First-principles data

Task: estimate the PBE result for ordered Sn0.5Si0.5O2 (Cmmm, no. 65).
Answer: calculated E_g (direct) 2.414 eV

Q: What does PW91 give for NaBiTi2O6 (P4mm, no. 99) ((001) biaxial strain, ε_∥ = +1.5%, ε_⊥ = 0) (remark: doubtful: it relaxed to a cell whose proportions differ from the given one's by over 8%)?
A: The m_e* is 0.95 m_0.

Task: estimate the PBEsol result for In4Ga2P3Sb3 (Cm, no. 8) ((001)-plane biaxial strain: -0.8%).
Answer: calculated band gap 0.0 eV

Task: estimate the PET-OMAD-S (machine-learned potential) result for Ru2CuAl (Pmn2_1, no. 31).
Answer: mean atomic volume 13 A^3/atom

Task: estimate the SevenNet-l3i5+D3(BJ) (machine-learned potential) result for baddeleyite-type HfO2.
Answer: mean atomic volume 11 A^3/atom
When HfO2 (P21/c) is measured, the volume is 11.53 Å³/atom (diffraction).

Q: What does BLYP give for Ta3NbRu4 (Pmmm)?
A: The DOS within ~0.2 eV of E_F is 0.898 states/eV per atom.

Task: estimate the GFN1-xTB (tight binding) result for anatase TiO2 (at 4.5 GPa).
Answer: mean atomic volume 10 A^3/atom
In the lab, TiO2 (I41/amd) at ambient pressure shows a volume of 11.35 Å³/atom (298 K, diffraction).

Q: What does MACE-MPA-0 (machine-learned potential) give for HfNb3C4 (Pmmn, no. 59)?
A: The bulk modulus B is 314 GPa.

Task: estimate the PBE result for CdZnSSe (R3m, no. 160).
Answer: mean atomic volume 25 A^3/atom

Q: What does HSE06 give for SrCaZr2O6 (Cmmm)?
A: The calculated band gap is 4.8 eV.

Q: What does optB88-vdW give for Ta3NbTi2C6 (C2, no. 5) (at 20 GPa)?
A: The DOS within ~0.4 eV of E_F is 0.299 states/eV per atom.

Q: What does LDA give for monoclinic InSe (C2/m, no. 12)?
A: The mean atomic volume is 25 A^3/atom.

Task: estimate the LDA result for SnPtS4 (C2/m, no. 12) ((100) biaxial strain, ε_∥ = +2%, ε_⊥ = 0) (remark: doubtful: the gap is so narrow that the bands may be inverted).
Answer: m_e* 0.37 m_0

Q: What does PBE give for RuCoSn2 (P2_1, no. 4)?
A: The maximum site-projected spin moment is 0.950 Bohr magnetons.

Task: estimate the PW91 result for Li (Im-3m, no. 229) (b.c.c. input cell).
Answer: mean atomic volume 20 A^3/atom
In experiments on it, the volume is 21.05 Å³/atom (20 K, diffraction).

Task: estimate the HSE06@PBE result for HfGeSi2O8 (I-4m2, no. 119) (keeping the HfSnSi2O8 lattice).
Answer: calculated band gap 2.6 eV